Calculated properties

We ran DFT (r2SCAN) on Tb3Si2S8I (space group C2/c) and found that its volume is 22.6 Å^3/atom. As measured, it has a volume of 22.37 Å³/atom (diffraction).

We ran r²SCAN+D4 on the (01-15) surface of Sb3Se4 (space group R-3m) and found that its surface energy is 0.10 J/m².